First-principles data

| Compound | Symmetry | System | experiment | Method | Result |
|---|---|---|---|---|---|
| caesium hexafluorozirconate | Fm-3m | - | - | DFT-PBE | density ρ 3.66 g/cm³; formation energy with respect to competing phases 19 meV/atom; atomization energy per atom 5.03 eV per atom |
| MnEuSi | Pnma | - | - | DFT-PBE | ΔEf -0.32 eV per atom |
| Sr2BaBN3 | P4/mmm | - | - | DFT (r2SCAN) | ΔEf -1.02 eV per atom |
| Bi3MgScLi4 | C2221 | start: r²SCAN | - | GW (G₀W₀@r2SCAN) | theoretical energy gap 1.91 eV |
| Li7O2F3 | P3m1 | - | - | hybrid DFT (HSE06) | theoretical energy gap 6.14 eV |
| Ru2MnO6 | P42/mnm | - | - | r2SCAN+U | ΔEf -1.46 eV per atom |
| Cu2CaF8 | I422 | - | - | DFT (r2SCAN) | bulk modulus 39 GPa |
| V4Rb2O9 | C2 | - | - | DFT (r2SCAN) | volume per atom 15.9 A^3/atom |
| CdAgPd2 | I4/mmm | - | - | DFT (r2SCAN) | density ρ 10.92 g/cm³; formation energy with respect to competing phases -17 meV/atom; atomization energy per atom 3.34 eV per atom; electronic density of states at the Fermi level N(EF) 0.22 per eV per atom |
| TiMnNaCl7 | R3 | - | - | DFT-PBE | density ρ 1.68 g/cm³; formation energy with respect to competing phases 77 meV/atom; atomization energy per atom 3.49 eV per atom |
| Ra2SnCl6 | P31m | - | - | r2SCAN+rVV10 | density ρ 4.96 g/cm³; formation energy with respect to competing phases 8 meV/atom; atomization energy per atom 4.01 eV per atom |
| YLiTe2 | Pnma | - | - | DFT (r2SCAN) | magnetization M 0.00 μB per atom |
| NbOsSrO6 | P312 | - | - | DFT (r2SCAN) | magnetization M 0.00 μB per atom |
| Ta2NiB2 | P4/mbm | - | - | DFT-PBE | ΔEf -0.65 eV per atom |
| zirconium(IV) carbide | P63/mmc | - | ZrC (B1, Fm-3m): Young's modulus 400 GPa; ZrC (Fm-3m): shear modulus 172 GPa (single crystal, 298 K) | DFT-PBE | shear modulus of elasticity 107 GPa; elastic modulus 271 GPa |
| B1 lithium fluoride | - | - | - | DFT-PBEsol | magnetization M 0.00 μB per atom |
| Zn2Ir4CaGe2 | I4/mmm | - | - | DFT (r2SCAN) | bulk modulus 165 GPa |
| VTiAl2O6 | P1 | - | - | r2SCAN+U | ΔEf -3.07 eV per atom |
| HfMn6Be6 | C2/m | - | - | DFT (r2SCAN) | density ρ 6.38 g/cm³; formation energy with respect to competing phases 129 meV/atom; atomization energy per atom 3.81 eV per atom; electronic density of states at the Fermi level N(EF) 0.62 per eV per atom |
| defect pyrochlore CrNiRbF6 | Imma | - | - | r2SCAN+U+rVV10 | theoretical direct band gap 3.29 eV |
| Ba3Si6O12N2 | P-3 | - | - | r2SCAN+rVV10 | volume per atom 13.6 A^3/atom |
| Al3CuPd2Hf3 | P-62m | - | - | DFT (r2SCAN) | electronic density of states at the Fermi level N(EF) 0.401 per eV per atom |
| Cr4FeMgO8 | F-43m | - | - | r2SCAN+U | largest local moment 3.31 μB; magnetization 0.16 T |
| Hf3Lu4N4S6 | Pm | - | - | DFT-PBEsol | volume per atom 17.6 A^3/atom |
| SrEu2Cl6 | I4/mmm | - | - | r2SCAN+U, with Eu²⁺ and U = 5 eV | energy position of the first unoccupied 4f state from r²SCAN+U 12.1 eV; energy position of the topmost occupied 4f state from r²SCAN+U 1.7 eV |
| Cd4KAs3 | P4/mmm | - | Cd4KAs3 (R-3m): volume 25.91 Å³/atom (200 K, diffraction) | r2SCAN+rVV10 | volume per atom 25.9 A^3/atom |
| Si | Cmmm | no spin | Si (Fd-3m): shear modulus 66.2 GPa, Young's modulus 160 GPa (roughly) | DFT (r2SCAN) | shear modulus of elasticity 58 GPa; elastic modulus 145 GPa |
| Au3ScCl6 | R-3c | - | - | r2SCAN+rVV10 | density ρ 5.95 g/cm³; formation energy with respect to competing phases 58 meV/atom; atomization energy per atom 3.49 eV per atom |
| CuRb2Cl3 | Pnma | - | - | HSEsol | volume per atom 27.8 A^3/atom |
| Th7Fe3 | P63mc | compare: elements | - | DFT-PBEsol | V0 (PBEsol) 23.92 A^3/atom; energy of formation ΔEf (GGA-PBEsol) -0.123 eV per atom; PBEsol max. site moment 0.00 μB |
| Hf2Mg2YLa3O12 | P1 | - | - | DFT (r2SCAN) | magnetization M 0.00 μB per atom |
| AuTlSe | Cmcm | - | - | hybrid DFT (HSE06) | theoretical direct band gap 1.02 eV |